HfTiSi2 (space group R-3m) | PET-OMAD-S (machine-learned potential) (remark: doubtful: it relaxed to a cell whose proportions differ from the given one's by over 8%) | volume 17.2 Å³/atom
MoReS4 (space group Pm) | r2SCAN+rVV10 | volume 17.9 Å³/atom
Ge2BiSbTe5 (space group Cm) | DFT-PBEsol | volume 30.7 Å³/atom
CoPtSi2 (space group Pmc21) | DFT-PBEsol | volume 13.1 Å³/atom
SnGeSeTe (space group Pm) | rev-vdW-DF2 | volume 27.8 Å³/atom
alpha-quartz BeF2 (space group P3121) | DFT-PBEsol | volume 11.5 Å³/atom; vs experiment: volume 11.21 Å³/atom (100 K, diffraction)
Co2PBr (space group P-6m2) | DFT-PBE | volume 14.5 Å³/atom
Hf3NbN4 (space group Pm-3m) | SevenNet-l3i5 (machine-learned potential) | volume 11.5 Å³/atom
Rb3TaO8 (space group I-42m) | DFT-r2SCAN | volume 16.7 Å³/atom; vs experiment: volume 16.76 Å³/atom (diffraction)
LiAlC (space group F-43m) | PET-OMAD-S (machine-learned potential) | volume 9.8 Å³/atom
TaW3 (space group Fm-3m) | DFT-PBEsol | volume 16.1 Å³/atom
Li2TaNbS6 (space group R3) | DFT-PBE | volume 19.5 Å³/atom